DFT results

ordered GaAs0.5Sb0.5 (Cm) (+1.5% axial strain in the [100] direction) was studied in r2SCAN, where its volume per atom equals 25.9 Å^3/atom.
LaLi5F8 (I-4m2) was studied in HSE06, where its volume per atom equals 11.1 Å^3/atom.
YScTi (I4mm) was studied in PBEsol, where its volume per atom equals 23.2 Å^3/atom.
WCo2 (Cmcm) was studied in HSE06, where its volume per atom equals 11.7 Å^3/atom.
YHfRuIr (I4/mmm) was studied in r2SCAN, where its volume per atom equals 18.4 Å^3/atom.
Rb2AuH5 (I4mm) (+2.4% equibiaxial strain in (001)) was studied in PET-MAD-S 1.6+D3(BJ) (machine-learned potential), where its volume per atom equals 19.0 Å^3/atom.
NO2 (P-1) was studied in optPBE-vdW, where its volume per atom equals 13.3 Å^3/atom. As measured, NO2 (P21/c) has a volume of 13.54 Å³/atom (228 K, diffraction).
Within r2SCAN, Ti2FeIr2PdAl2 (P-4m2) (+2% equibiaxial strain in (001)) is found to have a volume per atom of 14.0 Å^3/atom.